Simulation summary

Co3InY3 [No. 63] / PBEsol+DMFT / calculated band gap: 0.0 eV
Ge2NiRu [No. 11] / HSE06 / density of states within about 0.2 eV of the Fermi level: 0.269 states/eV per atom
half-Heusler ErNiSb, +1% biaxial strain parallel to (110) / PBEsol / density of states within about 0.2 eV of the Fermi level: 2.630 states/eV per atom / mean Fermi velocity: 0.529 10⁵ m/s / spin polarisation near the Fermi level: -92.46 % / largest spin moment on one atom: 2.653 μB / energy relative to the unstrained cell: 2.256 meV/atom / mean in-plane stress, positive in tension: 1.645 GPa
O6ScTi2V [No. 146], ordered R3 structure with 88% unlike-atom pairs / HSE06 (remark: doubtful: the run may have ended in a false, metastable or unconverged electronic or spin state) / largest spin moment on one atom: 2.493 μB
As3CsMg2Pb2 [No. 47] / rMGGAC / density of states within about 0.2 eV of the Fermi level: 0.098 states/eV per atom
C28H18N2O2 [P21/c], at 6 GPa / rVV10 (remark: without LO-TO splitting) / highest zone-center phonon frequency: 3378 cm⁻¹ [experiment: C28H18N2O2 (P21/c) at ambient pressure: highest zone-centre phonon = 3376 cm⁻¹ (powder, infrared absorption in KBr)]
potassium hexafluorophosphate [No. 148] / GW (G0W0 from r2SCAN) / calculated smallest direct gap: 12.65 eV
CZGeS [No. 40] / PET-OMat-S (machine-learned potential) / volume: 19 Å³ per atom
AsAuCa [No. 187] / HSE12s / density of states within about 0.2 eV of the Fermi level: 0.187 states/eV per atom / mean Fermi velocity: 5.623 10⁵ m/s
C6H2B2Br2Se4 [No. 2], same cell size and shape as C6H2B2Cl2Se4 / mBEEF / calculated band gap: 3.4 eV
Al4CoIr2Ni [No. 99] / PBEsol / formation energy: -0.8 eV per atom
CuIrS4 [No. 10] / PET-MAD-S 1.6 (machine-learned potential) / volume: 18 Å³ per atom
Cd2Hg2Se3Te [P3m1] / PBEsol / reflectance at 589 nm: 29.04 % / refractive index at 589 nm: 3.183 / extinction coefficient at 589 nm: 0.666 / refractive index at 193 nm: 1.709 / extinction coefficient at 193 nm: 2.010
AlFeOsTi [No. 216], +3.6% biaxial strain parallel to (001) / OFR2 / net magnetic moment: 0.2 μB per atom
Al2As5In6Sb3 [No. 160] / PBEsol / volume: 29 Å³ per atom
ScC3O6H3 [No. 160] / r²SCAN / calculated smallest direct gap: 4.024 eV
S3SrY2 [No. 164], ordered P-3m1 structure with 17% unlike-atom pairs / HSE06 (remark: doubtful: it includes the strain energy of another functional's geometry) / energy relative to the P-3m1 order with 33% unlike pairs: 3.836 meV/atom
Cu2Mg3PtY3 [No. 189] / r²SCAN / density of states within about 0.2 eV of the Fermi level: 0.948 states/eV per atom
HfTa4N4 [I4/m], on the lattice of HfZr4N4 / LDA / density of states within about 0.2 eV of the Fermi level: 0.533 states/eV per atom
NiTa7 [No. 229], (110) biaxial strain, ε∥ = +2.25%, ε⊥ = 0 / r²SCAN (remark: doubtful) / energy relative to the unstrained cell: 22.16 meV/atom
GeSc4Te3 [No. 65], chemically ordered, P2/m / PBEsol / calculated band gap: 0.0 eV
CsGeBiCl6 [P312] / r²SCAN / volume: 37 Å³ per atom
D019 Fe3Sn / MS-PBEl / net magnetic moment: 1.9 μB per atom [experiment: net moment = 1.7 μB/atom (at 2 K, by SQUID magnetometry, on a single crystal)]
Ti15In6Bi2As [Fmmm] / PET-MAD-S 1.6 (machine-learned potential) / formation energy: -0.2 eV per atom
AuInSc2 [No. 123] / PBEsol / elastic constant C33: 100.7 GPa / elastic constant C44: 55.73 GPa
Ag3AsO3 [No. 161] / r²SCAN / mean electron effective mass: 1.01 electron masses
INiSr2 [No. 11] / r²SCAN / density of states within about 0.2 eV of the Fermi level: 0.538 states/eV per atom
Co4Ti5W [No. 123] / PBEsol / formation energy: -0.3 eV per atom
PRhRu [No. 216] / r²SCAN / formation energy: -0.6 eV per atom
Ge2NiY [No. 63] / PET-OMAD-S (machine-learned potential) / volume: 17 Å³ per atom
Bi2CaIn4 [No. 12] / LDA (remark: doubtful: it includes the strain energy of another functional's geometry) / formation energy: -0.2 eV per atom
1T-palladium ditelluride, sheared by +2.25% between the [0001] and [1-100] axes / HSE06 / density of states within about 0.2 eV of the Fermi level: 0.371 states/eV per atom / mean Fermi velocity: 6.650 10⁵ m/s / energy relative to the unstrained cell: 1.265 meV/atom / shear stress: 0.656 GPa